NaSn2As2 [R-3m], Si incorporated on the As sublattice, site fraction 1/14 by PBEsol -> density of states N(E) averaged over approximately EF ± 0.4 eV 0.306 states/eV per atom
Mn2AlB2 MAB phase by AM05 -> density of states N(E) averaged over approximately EF ± 0.4 eV 0.665 states/eV per atom, spin polarization around the Fermi energy 2.10 %, largest atomic spin magnetic moment 0.058 μ_B [experiment: ordered moment 0.71 μB (for Mn, at 1.6 K, by neutron diffraction)]
Hf2Zr2N3 [R3m], at a (0001) biaxial strain of -0.8%, indices referred to the ordered structure's axes by PBEsol (remark: doubtful) -> density of states N(E) averaged over approximately EF ± 0.4 eV 0.437 states/eV per atom
MAX-phase Mo2GaC, W incorporated on the Mo sublattice, with 6.25% tungsten by r2SCAN -> density of states N(E) averaged over approximately EF ± 0.4 eV 0.550 states/eV per atom
TiMoN2 [P-3m1] by PBEsol -> density of states N(E) averaged over approximately EF ± 0.4 eV 0.330 states/eV per atom
VMoS4 [P-1] by r2SCAN+rVV10 -> density of states N(E) averaged over approximately EF ± 0.4 eV 0.484 states/eV per atom
AgCuAl2 [P2/m], Ge incorporated on the Al sublattice (next to 2 Ag, 6 Al and 4 Cu), ε_biaxial = +2.4%, strain plane (001) in the ordered-cell basis, Ge doping level 12.5% by PBEsol -> density of states N(E) averaged over approximately EF ± 0.4 eV 0.345 states/eV per atom
TaW3S4Se4 [P3m1] by PBE -> density of states N(E) averaged over approximately EF ± 0.4 eV 0.194 states/eV per atom
3C-Ag by WC -> density of states N(E) averaged over approximately EF ± 0.4 eV 0.287 states/eV per atom
Co2Pd [P-3m1], biaxially strained by -1% in the (0001) plane ({111} in cubic notation) by PBEsol (remark: doubtful: the average over energy may be far from the value at the Fermi level itself, and can even change the other way) -> density of states N(E) averaged over approximately EF ± 0.4 eV 0.977 states/eV per atom, spin polarization around the Fermi energy -56.70 %
CoNiSi4 [R-3m], Pt incorporated on the Co sublattice, site fraction 1/4 by SCAN -> density of states N(E) averaged over approximately EF ± 0.4 eV 0.186 states/eV per atom
HfTiSi4 [F222], W incorporated on the Hf sublattice, site fraction 1/6 by PBE -> density of states N(E) averaged over approximately EF ± 0.4 eV 0.312 states/eV per atom
Si2CGe [P3m1], neutral Ge-on-Si antisite defect (site 5 of 6), 36-atom supercell by GFN1-xTB (tight binding) -> density of states N(E) averaged over approximately EF ± 0.4 eV 0.146 states/eV per atom
TaMoSe4, freestanding sheet by r2SCAN+rVV10 -> density of states N(E) averaged over approximately EF ± 0.4 eV 0.497 states/eV per atom
Ti3CN2 [C2/m] by r2SCAN -> density of states N(E) averaged over approximately EF ± 0.4 eV 0.346 states/eV per atom
C14 ZrMn2 by PBEsol -> density of states N(E) averaged over approximately EF ± 0.4 eV 1.293 states/eV per atom, spin polarization around the Fermi energy 11.92 %, largest atomic spin magnetic moment 0.825 μ_B
orthorhombic NiGe [Pnma], (010)-oriented surface, t_film = 7.0 Å by PBE -> density of states N(E) averaged over approximately EF ± 0.4 eV 0.551 states/eV per atom
TiTaAlC [P-3m1], neutral C vacancy (next to 6 Ta), 32-atom supercell by PBEsol -> density of states N(E) averaged over approximately EF ± 0.4 eV 0.415 states/eV per atom
Mg2AlB6 [P6/mmm], neutral B vacancy (site 1 of 2), 36-atom supercell by PBEsol -> density of states N(E) averaged over approximately EF ± 0.4 eV 0.179 states/eV per atom
HfSeTe, As incorporated on the Te sublattice in a sheet, with 25% arsenic by WC (remark: doubtful) -> density of states N(E) averaged over approximately EF ± 0.4 eV 0.266 states/eV per atom
TaNb2Ge6 [C222] by PBE -> density of states N(E) averaged over approximately EF ± 0.4 eV 0.344 states/eV per atom
HfZr3 [P63/mmc], Na incorporated on the Zr sublattice, with 16.7% sodium by LDA -> density of states N(E) averaged over approximately EF ± 0.4 eV 1.104 states/eV per atom
Si4C3Ge [Pm], Ga substituting for Si (next to 4 C), 1 in 16 by PBE -> density of states N(E) averaged over approximately EF ± 0.4 eV 0.072 states/eV per atom
Zr10Al3Sb3 [P-62m] by PBE -> density of states N(E) averaged over approximately EF ± 0.4 eV 0.664 states/eV per atom
TiNbRu4Al2 [P4/mmm] by r2SCAN -> density of states N(E) averaged over approximately EF ± 0.4 eV 0.606 states/eV per atom
Mg10InAs [Amm2], Cd incorporated on the Mg sublattice (site 6 of 7), with 3.33% cadmium by PBEsol -> density of states N(E) averaged over approximately EF ± 0.4 eV 0.391 states/eV per atom
LiAuSn2 [P-3m1], Cd incorporated on the Li sublattice, site fraction 1/9 by AM05 -> density of states N(E) averaged over approximately EF ± 0.4 eV 0.336 states/eV per atom
NaCu2 [Fd-3m], neutral Na vacancy, 48-atom supercell by PBEsol -> density of states N(E) averaged over approximately EF ± 0.4 eV 0.271 states/eV per atom
Si3C [R3m] by r2SCAN -> density of states N(E) averaged over approximately EF ± 0.4 eV 0.162 states/eV per atom
Pd6AlBBi [P-6], neutral native B interstitial, 27-atom supercell by rev-vdW-DF2 -> density of states N(E) averaged over approximately EF ± 0.4 eV 0.284 states/eV per atom
HfTiN2 [P4/mmm] by PBE -> density of states N(E) averaged over approximately EF ± 0.4 eV 0.405 states/eV per atom
Hf2Zr3TiN6 [P3m1], O incorporated on the N sublattice (site 6 of 6), with 16.7% oxygen by optB86b-vdW -> density of states N(E) averaged over approximately EF ± 0.4 eV 0.352 states/eV per atom